crystal & symmetry & case & theory & remark & result & experimental value \\
\hline
EuCu4As2 & R-3m & - & r2SCAN+rVV10 & - & volume 15.9 Å3/atom & volume = 16.71 Å³/atom (diffraction) \\
Rb$_{2}$LiBiBr$_{6}$ & C2/m & - & r2SCAN+rVV10 & - & net spin moment 0.00 μ_B/atom & - \\
YTiSi & P4/nmm & - & r2SCAN+D4 & - & volume 20.5 Å3/atom & - \\
rhombohedral perovskite praseodymium aluminate & - & - & DFT-r2SCAN & 4f moments left out & net spin moment 0.00 μ_B/atom & - \\
PbHfO3 & Pnma & - & r2SCAN+rVV10 & - & volume 14.4 Å3/atom & PbHfO3 (Pbam): volume = 14.10 Å³/atom (100 K, diffraction) \\
BC$_{2}$N & Pmmn & - & r2SCANh & - & calculated direct band gap 2.10 eV; crystal density 2.19 g/cm3; energy relative to competing phases 255 meV atom⁻¹ & - \\
Ba$_{2}$BC$_{2}$N$_{2}$(CN) & Imm2 & - & DFT-r2SCAN & - & crystal density 3.40 g/cm3; energy relative to competing phases 440 meV atom⁻¹; cohesive energy (E$_{coh}$) 5.66 eV/atom & - \\
Pb2Fe(CN)6 & P-3 & compare: mixture & DFT-PBEsol & - & volume V from the PBE functional revised for solids (PBEsol) 16.50 Å3/atom; energy of formation ΔE$_{f}$ (GGA-PBEsol) 0.223 eV/atom & - \\